Computed values

SnMoS3Se (C2/m) was studied in r2SCAN+rVV10, where its average volume per atom equals 21.4 Å3/atom.
Within PET-OMAD-S (machine-learned potential), La2AsSe (C2/c) is found to have an average volume per atom of 28.2 Å3/atom.
Within PET-MAD-S 1.6 (machine-learned potential), TiAl2 (I41/amd) is found to have an average volume per atom of 15.7 Å3/atom. In experiments on TiAl2 (Cmmm), the volume is 16.09 Å³/atom (diffraction).
Cr2RhN (R3m) was studied in MACE-MPA-0 (machine-learned potential), where its average volume per atom equals 10.5 Å3/atom.
RbLiO (Pnma) was studied in GGA-PBEsol, where its average volume per atom equals 16.6 Å3/atom. Measurements on it find a volume of 17.11 Å³/atom (diffraction).
CsI2F (P4/mmm) was studied in PET-MAD-S 1.6 (machine-learned potential), where its average volume per atom equals 38.7 Å3/atom.
TiCoSi (Pnma) was studied in GGA-PBEsol, where its average volume per atom equals 12.6 Å3/atom.
Within GGA-PBEsol, Sc2Pd2Ge (C2/c) is found to have an average volume per atom of 17.2 Å3/atom.
Au2GaSn2 (Cmc21) was studied in PET-OMat-S (machine-learned potential), where its average volume per atom equals 24.9 Å3/atom.
Within N12, Zr2In (Cmcm) is found to have an average volume per atom of 21.9 Å3/atom.
Ag7Cu (P4/mmm) was studied in PET-OMAD-S (machine-learned potential), where its average volume per atom equals 16.0 Å3/atom.
Within GGA-PBEsol, anti-CdI2-type CTa2 is found to have an average volume per atom of 13.6 Å3/atom. As measured, CTa2 (P-3m1) has a volume of 13.77 Å³/atom (293 K, diffraction).